Formula; Space group; System; measured; Functional; Remark; Result
TiNbAl3Pt3; No. 25; -; -; LDA; -; computed electronic band gap 0.00 eV
In2GaB7N10; No. 1; -; -; PBEsol; doubtful: it relaxed to a cell whose proportions differ from the given one's by over 8%; computed electronic band gap 2.37 eV
CuGaSi2O6; No. 146; -; -; DD-PBE0; doubtful; computed widest DOS gap near the Fermi level EF 3.266 eV
Ba2Sr3Ga5Sn; No. 187; neutral Ga vacancy defect (VGa) (3-fold site), 33-atom supercell; -; PBEsol; -; "average outward relaxation of the first-neighbor shell around the defect -0.130 Å; largest atomic shift in the host crystal 0.138 Å"
UIrSn; No. 189; (10-10) surface, thickness t = 18.9 Å; -; LDA; -; "density of states within about 0.2 eV of the Fermi energy 2.159 states/eV per atom; spin polarization P close to the Fermi level 82.39 %; maximum site-projected spin moment 2.030 μ_B"
ScSbO4; No. 15; neutral Sc vacancy defect (VSc), 24-atom supercell; -; PBEsol; -; "computed widest DOS gap near the Fermi level EF 2.148 eV; computed energy gap between occupied and unoccupied states 0.000 eV"
SiGe; No. 160; -; -; r2SCAN; -; "length of lattice vector a 3.925 Å; unit-cell parameter c 76.86 Å"
beta1-Cu3Al; Fm-3m; Fe substituting for Al, 1 in 8; -; r2SCAN; -; "density of states within about 0.4 eV of the Fermi energy 0.321 states/eV per atom; spin polarization P close to the Fermi level -19.50 %; cell spin magnetic moment 3.018 μ_B; maximum site-projected spin moment 3.089 μ_B"
TiTa4Mo5; No. 123; -; -; optPBE-vdW; doubtful: it includes the strain energy of another functional's geometry; formation enthalpy -0.15 eV atom⁻¹
PbSnSe2; No. 166; (11-20) surface, thickness t = 4.3 Å; -; PBEsol; -; CBM depth below vacuum 3.45 eV
Ti5NbRu6; Immm; neutral Ti-on-Ru antisite (next to 1 Nb and 7 Ti), 24-atom cell; -; r2SCAN; -; "average outward relaxation of the first-neighbor shell around the defect 0.020 Å; largest atomic shift in the host crystal 0.033 Å"
MnPt2Ni9; No. 164; (0001) surface, thickness t = 6.2 Å; -; PBEsol+SOC; -; "density of states within about 0.2 eV of the Fermi energy 1.514 states/eV per atom; maximum site-projected spin moment 3.406 μ_B; largest single-atom μ_orb (magnitude) 0.078 μ_B"
CuTa2O6; No. 71; Sn incorporated on the Ta sublattice (SnTa), 1 in every 8 substituted; -; r2SCAN; -; "cell spin magnetic moment 3 μ_B; maximum site-projected spin moment 0.669 μ_B"
CaNi2SiAs; No. 107; -; -; PBEsol; without LO-TO splitting; highest Γ-point phonon frequency 355 cm⁻¹
KInS; No. 63; -; -; r2SCAN+rVV10; -; computed electronic band gap 0.00 eV
Al2Te5; C2/m; sheet, 3 layers; -; r2SCAN+D3(BJ); -; computed lowest direct band-gap energy E_dir 1.425 eV
TaIrGe; F-43m; (110) surface, 6.3 Å film; bulk TaIrGe (cubic half-Heusler (LiAlSi-type), F-43m): band gap 1.64 eV (ceramic, 300 K, UV-vis diffuse reflectance); HSE06; -; computed electronic band gap 0.00 eV
Ba2CuWO6; No. 139; neutral interstitial O (O(i)), 30-atom supercell; -; r2SCAN; -; largest atomic shift in the host crystal 1.022 Å
Ru4Co3Ir5; C2; -; -; r2SCAN+rVV10; doubtful: it includes the strain energy of another functional's geometry; formation enthalpy 0.06 eV atom⁻¹
PdSe2; No. 205; W incorporated on the Pd sublattice (WPd), 1 in every 8 substituted; -; LDA; -; density of states within about 0.4 eV of the Fermi energy 0.571 states/eV per atom
Y2RhAl4Ge2; No. 139; -; -; r2SCAN+SOC; doubtful: it includes the strain energy of another functional's geometry; formation enthalpy -0.84 eV atom⁻¹
ZrCr6P4; No. 187; -; -; PBEsol; -; "length of lattice vector a 7.003 Å; unit-cell parameter c 3.161 Å; ρ 6.520 g/cm³; nearest-neighbor distance averaged over all atoms 2.340 Å; average distance from Cr to its 4 nearest neighbors 2.312 Å"
ZrPd2Cu; No. 139; (100) surface, thickness t = 7.9 Å; -; r2SCAN+rVV10; -; density of states within about 0.2 eV of the Fermi energy 0.871 states/eV per atom
GeSi5; No. 11; (010) surface, 7.7-Å-thick slab passivated with hydrogen; -; r2SCAN; -; CBM depth below vacuum 3.39 eV